Simulation summary

Formula	Space group	System	Functional	Remark	Result	experimental value
arsenic trifluoride (AsF3)	Pna2_1	at 4.5 GPa	HSE06+D3(BJ)	without LO-TO splitting	highest Γ-point phonon frequency 724 cm^-1	-
Ca2SSe	R-3m	+0.75% biaxial strain in the (0001) plane	OFR2	-	strain energy per atom 0.993 meV/atom; mean biaxial stress (tension positive) 0.826 GPa	-
MgCd3Zn2Se6	P3m1	-	PBEsol+D3	-	effective mass of electrons 0.08 mₑ	-
MoV2C2	R-3m	-	r2SCAN	-	formation energy per atom -0.4 eV per atom	-
CsYIn2I4Br2	P1	-	optB86b-vdW	doubtful: it includes the strain energy of another functional's geometry	mixing enthalpy with respect to R3 CsYIn2Br6 and R3 CsYIn2I6 -2.470 meV/atom	-
Y2S3	P-3m1	-	rMGGAC	-	theoretical bandgap energy 2.5 eV	Y2S3 (monoclinic, P21/m): band gap = 2.58 eV
Sr2NH	P-3m1	-	PBEsol	-	formation energy per atom -0.7 eV per atom	-
NaLiCdSiS2Se2	P1	-	r2SCAN	-	average volume per atom 24 Å3/atom	-
In	Cmcm	-	optB88-vdW	-	average volume per atom 28 Å3/atom	In (I4/mmm): volume = 26.14 Å³/atom (diffraction)
ZnIn2SiN4	I-42m	on the lattice of ZnIn2GeN4	SOGGA	without LO-TO splitting	highest Γ-point phonon frequency 725 cm^-1	-
ZnReO3	R-3	on the lattice of ZnMnO3	evGW@r2SCAN	doubtful	theoretical minimum vertical band gap 0.469 eV	-
Cu2PtNiAl2	P4mm	-	vdW-DF2	-	DOS within ~0.2 eV of EF 0.466 states/eV per atom	-